Computed values

Within DFT-r2SCAN, PtS in P42/mmc (temperature: 300) is found to have a maximum directional lattice thermal conductivity at 300 K from the Boltzmann transport equation with r2SCAN of 75.86 W/m-K, a mean κ_lat at 300 K with no phonon–isotope scattering (r2SCAN phonon BTE) of 78.82 W/m-K, a four-phonon scattering rate of heat-carrying phonons normalized to their total rate at 300 K (Boltzmann equation, r2SCAN functional) of 9 % and a phonon mean-free-path at a normalised accumulated thermal conductivity of 0.5 at 300 K (Peierls–Boltzmann equation, r²SCAN) of 186.1 nm.
Within DFT-PBEsol, LiIrSi₄ in I4/mcm, No. 140 is found to have a square-wire resistivity ρ (w = 8 nm, T = 300 K) of 23.5 μΩ cm.
Within an independent-particle absorption spectrum (r²SCAN+rVV10, shifted to HSE06's gap), Zn2InSi2As5 in C2221 is found to have a birefringence at 589 nm of 0.055, a real part of the complex refractive index at 589 nm of 3.85 and a calculated absorption onset relative to the band gap of 0.07 eV.
Within r²SCAN+rVV10, CsTlF₂ in C2/c, No. 15 is found to have a V/N of 24 Å3/atom.
Within DFT-PBEsol, CaCdTl₄ in Cmmm, No. 65 (wavelength: 300, thickness: 10) is found to have a C* of 1, an α_sol (flat surface) of 21 %, a T_vis (daylight, 10 nm thick film) of 17 %, a spectral bandwidth of optical hyperbolicity of 0.00 eV and a difference in reflectivity between polarization directions at a wavelength of 300 nm of 2 points.
Na₄TlSe in Cmcm, No. 63 (ISPIN = 1) was studied in r²SCAN+rVV10, where its calculated electronic band gap equals 0.0 eV.
Within DFT-r2SCAN, ThGeWO₇ in R3m, No. 160 is found to have a low-frequency dielectric constant of 6.
In the lab, ZnGeAs2 (I-42d) shows a hole mass of 0.4 m_e (chalcopyrite). Within r²SCAN+rVV10, averaged at 300 K, chalcopyrite ZnGeAs2 in I-42d is found to have an average hole effective mass of 0.30 mₑ.
Measurements on Mg3As2 (phase not stated) find a formation enthalpy of -88.8 kcal/mol (298 K). Within DFT-r2SCAN, trigonal trimagnesium diarsenide is found to have an E_f of -0.8 eV/atom.
Within DFT-r2SCAN, Na₃NbO₄ (trisodium niobate) in I-43m, No. 217 is found to have a magnetic moment per atom of 0.0 μ_B/atom.
Within r²SCAN+rVV10, InCrS₂ in Cm, No. 8 is found to have a magnetic moment per atom of 0.0 μ_B/atom.
A15 Mo3Ga in Pm-3n was studied in DFT-PBEsol, where its ω_log equals 23.3 meV, its defect-free London length λL equals 55 nm, its ξ0 (clean limit) equals 842 nm and its λ⟨ω²⟩ equals 256 meV².
Within r²SCAN+rVV10, Na₂LiSbSe₃ in Pna2₁, No. 33 is found to have a crystal density of 3.73 g cm⁻³, an E_hull (compound itself excluded from the hull) of 38 meV atom⁻¹ and a cohesive energy (E_coh) of 3.09 eV/atom.
As measured, GaSb (F-43m) has a highest zone-centre phonon of 226 cm⁻¹ (by Raman scattering, on a bulk sample). Within r²SCAN+rVV10, zinc-blende gallium(III) antimonide in F-43m, No. 216 (remark: without LO-TO splitting) is found to have a maximum zone-center phonon frequency (no LO-TO splitting) of 227 1/cm.
HfTaNiP in P2₁/m, No. 11 was studied in r²SCAN, with a core hole, where its mean Ni 2p3/2 core-level binding energy from core-hole calculations equals 853.05 eV and its maximum Ni 2p3/2 BE difference between sites equals 0.00 eV.
Na2S in P-62m (temperature: 300) was studied in Boltzmann equation in PET-MAD (on a structure that the potential relaxed and DFT didn't), where its phonon mean-free-path at a normalised accumulated thermal conductivity of 0.5 at 300 K (Peierls–Boltzmann equation, ML interatomic potential) equals 4.2 nm.
ZnAlSbSe in Cc, No. 9 was studied in DFT-HSE06, where its V/N equals 26 Å3/atom.
LaGaSiO in P4/nmm, No. 129 was studied in DFT-PBEsol, where its magnetic moment per atom equals 0.0 μ_B/atom.
LiMoP2 in R-3m was studied in r²SCAN+rVV10, where its V/N equals 15 Å3/atom.
Na₂PtH₃ in Immm, No. 71 was studied in DFT-r2SCAN, where its V/N equals 13 Å3/atom.
NbSeCl in P6₃mc, No. 186 was studied in r²SCAN+D4, where its crystal density equals 5.40 g cm⁻³ and its E_hull (compound itself excluded from the hull) equals 25 meV atom⁻¹.
Within optB86b-vdW, Ta₂Se in P4/nmm, No. 129 is found to have a magnetic moment per atom of 0.0 μ_B/atom.
Within r²SCAN, averaged at 300 K, demicheleite-(Cl) (bismuth thiochloride) in Pnma, No. 62 is found to have an average hole effective mass of 0.95 mₑ.
Within r²SCAN+rVV10, KCoTiO₄ in C2, No. 5 is found to have an E_f of -2.4 eV/atom.